Simulation summary

crystal & symmetry & case & experimental value & functional & remark & volume [Å³ per atom] \\
\hline
tetragonal Ge1 Ni3 Zr8 & P422, No. 89 & - & - & DFT-r2SCAN & - & 18.8 \\
rhombohedral ordered Cd$_{0.75}$Hg$_{0.25}$SbAs & R3m, No. 160 & - & - & SOGGA & - & 23.9 \\
hexagonal close-packed lithium & - & - & volume = 21.34 Å³/atom (78 K, diffraction) & DFT-r2SCAN & - & 21.1 \\
monoclinic ordered Sn$_{0.75}$Ge$_{0.25}$O$_{2}$ & C2/m, No. 12 & - & - & DFT-PBEsol & - & 11.4 \\
orthorhombic barium aluminate & Ama2, No. 40 & (001) plane strained biaxially by -1% & unstrained BaAl2O4 (P6322): volume = 14.82 Å³/atom (diffraction) & AM05 & - & 14.8 \\
trigonal Ag2 Ba1 Mg1 O8 V2 & P$\bar{3}$, No. 147 & under uniaxial strain of +2.25% in the [1$\bar{1}$00] direction & - & DFT-PBEsol & - & 13.4 \\
orthorhombic C1 N2 Nb3 Ti1 & Imm2, No. 44 & - & - & PET-MAD-S 1.6 (machine-learned potential) & - & 11.9 \\
tetragonal Mg3 Rh4 Ti1 & P4/mmm, No. 123 & - & - & DFT (LDA) & - & 14.0 \\
trigonal diniobium carbide & P$\bar{3}$m1, No. 164 & under uniaxial strain of -1.2% in the [0001] direction & - & rSCAN & - & 14.0 \\
cubic Au1 Hf1 Sn1 & F$\bar{4}$3m, No. 216 & - & - & PET-OMat-S (machine-learned potential) & - & 23.0 \\
trigonal Ba1 Cu2 Mg1 O8 V2 & P$\bar{3}$, No. 147 & - & - & DFT (LDA) & - & 11.8 \\
trigonal ordered Si$_{0.5}$Ge$_{0.5}$ & P3m1, No. 156 & P = 1.5 GPa & - & B3LYP & - & 21.7 \\
orthorhombic Pd2 V1 & Immm, No. 71 & under uniaxial strain of -1.6% in the [001] direction & unstrained Pd2 V1 (Immm): volume = 14.18 Å³/atom (diffraction) & DFT-PBEsol & - & 13.8 \\
orthorhombic As1 B2 P1 & Pmc2$_{1}$, No. 26 & (001) plane strained biaxially by -1.2% & - & DFT-HSE06 & - & 12.2 \\
monoclinic F2 N2 Zn1 & C2/m, No. 12 & P = 2 GPa & - & vdW-DF2 & doubtful: the cell isn't fully relaxed & 13.7 \\
rhombohedral Bi1 Br6 Li2 Na1 & R3, No. 146 & - & - & DFT-PBEsol & - & 27.3 \\
tetragonal Al4 Rh3 Ru1 & P4/mmm, No. 123 & - & - & vdW-DF-cx & - & 13.4 \\
Ba2LuBiO6 & Fm-3m & - & - & OFR2 & - & 15.4 \\
tetragonal Hf1 Pd1 Zr2 & P4/mmm, No. 123 & - & - & BLYP & - & 21.4 \\
tetragonal Br1 Cl3 Cs1 Mg1 Rb1 & I4mm, No. 107 & - & - & DFT-r2SCAN & - & 31.5 \\
cubic Li2 Pt1 Sb1 & F$\bar{4}$3m, No. 216 & - & - & DFT-PBEsol & - & 15.5 \\
rhombohedral ordered InP$_{0.5}$As$_{0.5}$ & R3m, No. 160 & - & - & PET-OMat-S (machine-learned potential) & - & 28.0 \\
orthorhombic As3 Bi1 In4 & Amm2, No. 38 & - & - & DFT-r2SCAN & - & 30.9 \\
trigonal Ca1 F6 In1 Na1 & P3, No. 143 & - & - & vdW-DF-cx & - & 11.8 \\
tetragonal B1 In2 P3 & I$\bar{4}$m2, No. 119 & - & - & PET-OMAD-S (machine-learned potential) & - & 20.0 \\
tetragonal Au1 Cu1 Hf1 Ti1 & P4mm, No. 99 & - & - & PET-OMat-S (machine-learned potential) & - & 16.9 \\
tetragonal Ca1 Mo2 O8 Pb1 & I$\bar{4}$, No. 82 & - & - & DFT-PBEsol & - & 13.8 \\
monoclinic ordered GeS$_{0.6}$Se$_{0.4}$ & C2/m, No. 12 & - & - & DFT-PBEsol & - & 20.0 \\
tetragonal niobium arsenide & I4$_{1}$md, No. 109 & (100) plane strained biaxially by +2.4% & unstrained NbAs (I41md): volume = 17.39 Å³/atom (diffraction) & DFT-r2SCAN & - & 18.1 \\
Al4Se3S2 & C2/m & - & - & BEEF-vdW & - & 20.2 \\
KHCl2 & I4/mcm & - & - & DFT-PBEsol & - & 23.1 \\
monoclinic Ag5 Ba2 La1 S1 Se5 & Cm, No. 8 & (010) plane strained biaxially by +0.5% & - & DFT-PBEsol & - & 25.0 \\